Simulation summary

Q: What does SCAN give for Ti3NbSi2Pb2 (space group Pmmm, No. 47) (at 16 gigapascals)?
A: The N(E) within ~0.2 eV of E_F is 0.558 states/eV per atom.

Q: What does LDA give for ZrVS4 (zirconium vanadium sulfide) (space group P-6m2, No. 187) (cell parameters taken from ZrMoS4) (remark: doubtful)?
A: The net spin moment is 0.1 μB per atom.

Task: estimate the PBEsol result for ordered Si1.5Ge0.5C (space group P3m1, No. 156) (at 8 gigapascals).
Answer: length of lattice vector a 2.976 Å, cell length c 9.609 Å, theoretical density 4.076 g/cm^3, ⟨d_NN⟩ 1.942 Å, shortest Ge nearest-neighbour distance 2.437 Å and longest Ge bond length in the first coordination shell 2.749 Å

Q: What does PBE give for B1-MoN (space group Fm-3m, No. 225)?
A: The V/N is 10 Å³ per atom.
In experiments on MoN (P63mc), the volume is 10.01 Å³/atom (diffraction).

Task: estimate the PBE result for ordered Ta0.5Nb0.5N (space group Amm2, No. 38) (uniaxial strain ε = +1% along [100]).
Answer: V/N 11 Å³ per atom

Q: What does PBE give for ScRh6C2Se2 (space group Pm) (+2% biaxial strain in the (010) plane)?
A: The N(E) within ~0.4 eV of E_F is 0.606 states/eV per atom.

Task: estimate the r2SCAN result for GeSi3C3Sn (space group P3m1, No. 156).
Answer: N(E) within ~0.4 eV of E_F 0.131 states/eV per atom

Task: estimate the PBEsol result for LaYN2 (lanthanum yttrium nitride) (space group P4/mmm, No. 123).
Answer: calculated band gap 0.0 eV

Task: estimate the PBE result for Pb3ZrTi2O9 (lead zirconium titanium oxide) (space group P4mm, No. 99) (uniaxial strain ε = +0.8% along [001]).
Answer: average lateral strain -0.164 %

Q: What does r2SCAN+rVV10 give for B2 NiAl (space group Pm-3m) (at 3 GPa)?
A: The V/N is 11 Å³ per atom.
Experiment gives NiAl (Pm-3m) at ambient pressure a volume of 11.96 Å³/atom (diffraction).

Task: estimate the PET-OMat-S (machine-learned potential) result for Y2AlN3 (yttrium aluminum nitride) (space group I4/mmm, No. 139).
Answer: V/N 13 Å³ per atom

Task: estimate the MACE-MPA-0 (machine-learned potential) result for GaAlNP (space group Pmm2).
Answer: E_f -0.5 eV atom⁻¹

Task: estimate the PBE result for Zn4AlVO8 (space group P2/m) (+0.8% uniaxial strain along [001]).
Answer: calculated band gap 0.6 eV

Task: estimate the EAM (force field) result for intermetallic MgPb (space group Pmma, No. 51) (remark: doubtful: it relaxed to a cell whose proportions differ from the given one's by over 8%).
Answer: lowest zone-center optical phonon frequency (negative if imaginary) 39.35 cm⁻¹

Q: What does r2SCAN give for Sc3TlB (scandium thallium boride) (space group Pm-3m, No. 221) (at 6 gigapascals)?
A: The V/N is 19 Å³ per atom.
In the lab, Sc3TlB (Pm-3m) at ambient pressure shows a volume of 18.47 Å³/atom (diffraction).

Q: What does MACE-MPA-0 (machine-learned potential) give for GaNO4 (space group P3_121, No. 152)?
A: The Voigt–Reuss–Hill shear modulus is 35.81 GPa, the Young's modulus E in the Hill approximation is 91.96 GPa, the elastic stiffness c11 is 98.91 GPa, the elastic stiffness c12 is 47.32 GPa, the elastic stiffness c13 is 46.26 GPa and the elastic stiffness c33 is 181.4 GPa.